Computed values

MACE-MPA-0 (machine-learned potential) run on β-brass (ZnCu) (Pm-3m) finished: V/N = 13.0 Å3/atom; vs observed: volume 12.77 Å³/atom (diffraction)
DFT-PBEsol run on H-phase Ti2AlC, +2% biaxial strain in the (0001) plane finished: V/N = 14.0 Å3/atom
DFT-PBEsol run on zinc-blende GaAs (F-43m), +1.5% shear strain between [110] and [001] finished: me* = 0.02 mₑ; vs observed: unstrained GaAs (cubic, F-43m): electron mass 0.067 m_e (300 K)
DFT-r2SCAN run on fluorite CdF2 (Fm-3m), +2.4% biaxial strain in the (001) plane finished: me* = 0.40 mₑ; vs observed: unstrained CdF2 (Fm-3m): electron mass 0.4 m_e